{"compound": "cubic MnHfLiH6", "space_group": "No. 216", "method": "DFT (r2SCAN)", "average volume per atom [Å³/atom]": 6.9}
{"compound": "orthorhombic AuNiB", "space_group": "No. 47", "method": "DFT (r2SCAN)", "average volume per atom [Å³/atom]": 11.2}
{"compound": "BeMn2TeF4", "space_group": "P-4", "method": "r²SCAN+U", "average volume per atom [Å³/atom]": 21.0}
{"compound": "rhombohedral Mg4Y2C3Se", "space_group": "No. 166", "method": "DFT (r2SCAN)", "average volume per atom [Å³/atom]": 18.2}
{"compound": "VCoSb", "space_group": "F-43m", "method": "DFT (r2SCAN)", "average volume per atom [Å³/atom]": 16.4}
{"compound": "orthorhombic CaGeO4", "space_group": "No. 51", "method": "DFT (r2SCAN)", "average volume per atom [Å³/atom]": 10.7}
{"compound": "rhombohedral Ni10Ge3O16", "space_group": "No. 166", "method": "r²SCAN+U", "average volume per atom [Å³/atom]": 9.8}
{"compound": "Ru2VO4F2", "space_group": "Pc", "method": "r²SCAN+U", "average volume per atom [Å³/atom]": 10.9}
{"compound": "Sc2HfN", "space_group": "P63/mmc", "method": "DFT (r2SCAN)", "average volume per atom [Å³/atom]": 17.3}
{"compound": "trigonal WAg2CaS4", "space_group": "No. 143", "method": "DFT (r2SCAN)", "average volume per atom [Å³/atom]": 21.5}
{"compound": "Cu4O3", "space_group": "I41/amd", "experimental value": "volume 12.09 Å³/atom (diffraction)", "method": "DFT (r2SCAN)", "average volume per atom [Å³/atom]": 11.8}
{"compound": "In2Si2O7", "space_group": "C2/m", "experimental value": "volume 11.89 Å³/atom (300 K, diffraction)", "method": "DFT (r2SCAN)", "average volume per atom [Å³/atom]": 12.0}
{"compound": "B2 RhFe", "space_group": "No. 221", "experimental value": "volume 13.41 Å³/atom (diffraction)", "method": "DFT (r2SCAN)", "average volume per atom [Å³/atom]": 13.4}
{"compound": "orthorhombic Os2Zr5B8", "space_group": "No. 71", "method": "DFT (r2SCAN)", "average volume per atom [Å³/atom]": 11.6}
{"compound": "tetragonal GaTlSe2", "space_group": "No. 119", "experimental value": "GaTlSe2 (I4/mcm): volume 26.01 Å³/atom (diffraction)", "method": "r²SCAN+rVV10", "average volume per atom [Å³/atom]": 25.8}
{"compound": "rhombohedral Ni4CoGeTe2", "space_group": "No. 160", "method": "DFT (r2SCAN)", "average volume per atom [Å³/atom]": 15.7}
{"compound": "orthorhombic ZnRb5GeBr3", "space_group": "No. 51", "method": "DFT (r2SCAN)", "average volume per atom [Å³/atom]": 41.5}
{"compound": "rhombohedral MoNbTi2ZrN5", "space_group": "No. 160", "method": "DFT (r2SCAN)", "average volume per atom [Å³/atom]": 10.4}
{"compound": "monoclinic Mg4B3H4O6F", "space_group": "No. 5", "method": "r²SCAN+rVV10", "average volume per atom [Å³/atom]": 13.5}
{"compound": "monoclinic Ni4Sr8O15", "space_group": "No. 12", "method": "DFT (r2SCAN)", "average volume per atom [Å³/atom]": 13.1}
{"compound": "orthorhombic Zn2PN3", "space_group": "No. 36", "method": "DFT (r2SCAN)", "average volume per atom [Å³/atom]": 10.4}
{"compound": "tetragonal MoAgRbS4", "space_group": "No. 82", "method": "r²SCAN+rVV10", "average volume per atom [Å³/atom]": 26.1}
{"compound": "SrCuC", "space_group": "P1", "method": "DFT (r2SCAN)", "average volume per atom [Å³/atom]": 17.9}
{"compound": "monoclinic GaCo2BiO5", "space_group": "No. 14", "method": "r²SCAN+U+rVV10", "average volume per atom [Å³/atom]": 13.1}
{"compound": "tetragonal Zn2Co", "space_group": "No. 139", "method": "DFT (r2SCAN)", "average volume per atom [Å³/atom]": 15.1}
{"compound": "orthorhombic Pd8As", "space_group": "No. 65", "method": "DFT (r2SCAN)", "average volume per atom [Å³/atom]": 15.5}
{"compound": "triclinic BaAu2As2O8", "space_group": "No. 2", "method": "DFT (r2SCAN)", "average volume per atom [Å³/atom]": 16.1}
{"compound": "orthorhombic ZnCu2O2", "space_group": "No. 19", "method": "DFT (r2SCAN)", "average volume per atom [Å³/atom]": 13.1}
{"compound": "B1 BaS", "experimental value": "volume 32.58 Å³/atom (diffraction)", "method": "DFT (r2SCAN)", "average volume per atom [Å³/atom]": 33.2}
{"compound": "tetragonal VInNdN3", "space_group": "No. 123", "method": "DFT (r2SCAN)", "average volume per atom [Å³/atom]": 14.2}
{"compound": "monoclinic VFeSrO5", "space_group": "No. 15", "method": "r²SCAN+U", "average volume per atom [Å³/atom]": 13.1}
{"compound": "hexagonal Ir2Sc6B", "space_group": "No. 189", "method": "DFT (r2SCAN)", "average volume per atom [Å³/atom]": 18.6}